DFT results

We ran MACE-MPA-0 (machine-learned potential) on Zr4CN3 (Cmmm) and found that its V/N is 12.4 Å³/atom.

We ran LDA on MnFePt (P3m1) and found that its V/N is 11.8 Å³/atom.

We ran PBE on PdNi3Ge4 (Pm) (uniaxially strained by -0.8% along [100]) and found that its density of states within about 0.2 eV of the Fermi energy is 0.324 states/eV per atom, its ΔE vs. the undeformed cell is 0.438 meV per atom and its uniaxial tensile stress (negative in compression) is -1.099 GPa.

We ran PBEsol on MgCdSe2 (R3m) (at 4.5 GPa) and found that its average electron effective mass is 0.13 m_0.

When a free-standing 2D crystal of Re2SSe3 is calculated with PBEsol, the average distance from each atom to its closest neighbor is 2.439 angstrom, the vertical height h between the lowest and highest atoms is 3.549 angstrom, the a-axis lattice constant is 3.080 angstrom, the lattice constant b is 5.828 angstrom and the mean distance d_avg of the 6 nearest atoms from the Re site is 2.497 angstrom.

We ran PW91 on CaAg3 (I4/mmm) (remark: doubtful: it relaxed to a cell whose proportions differ from the given one's by over 8%) and found that its V/N is 20.6 Å³/atom.

When Ti2TaNbRu4 (P4/mmm) (under biaxial strain of +0.8% in the (001) plane) is calculated with PBEsol, the density of states within about 0.2 eV of the Fermi energy is 0.750 states/eV per atom and the mean in-plane stress (negative in compression) is 2.421 GPa.

We ran RPBE on MgAgAs-type ScAuSn (uniaxially strained by +1.5% along [001]) (remark: without LO-TO splitting) and found that its highest phonon wavenumber at q = 0 (without LO–TO splitting) is 190 cm-1.

We ran rev-vdW-DF2 on W2GeSiO8 (Pmmm) (+4.5% shear deformation between [001] and [100]) and found that its density of states within about 0.4 eV of the Fermi energy is 0.319 states/eV per atom, its ΔE vs. the undeformed cell is 8.613 meV per atom and its shear component of the stress tensor is 6.026 GPa.

When wurtzite InAs (P63mc) is calculated with PBE0, the calculated E_g is 1.10 eV. Experiment gives InAs (wurtzite, P63mc) a band gap of 0.48 eV (nanostructure, 10 K, polarized photocurrent spectroscopy).

We ran HSE06 on MnSe (R-3m) (+2% biaxial strain in the (0001) plane, other dimensions held) and found that its magnetic moment per atom is 0.00 μ_B/atom.

We ran GFN1-xTB (tight binding) on In4P3As (R3m) and found that its V/N is 26.9 Å³/atom.

We ran PBE on Pt3Zn3Sn2 (Pmm2) (under biaxial strain of -2% in the (010) plane) and found that its V/N is 17.9 Å³/atom.

We ran PBE+SOC on Ge2SbGaTe5 (P3m1) (remark: doubtful: it includes the strain energy of another functional's geometry) and found that its heat of formation is -0.11 eV atom⁻¹.

When NiSi3P4 (I-42m) is calculated with MACE-MPA-0 (machine-learned potential), the V/N is 17.4 Å³/atom. As measured, it has a volume of 17.22 Å³/atom (diffraction).

When LiZrPt2 (Fm-3m) (pressure: 2 GPa) is calculated with PW91, the V/N is 16.4 Å³/atom.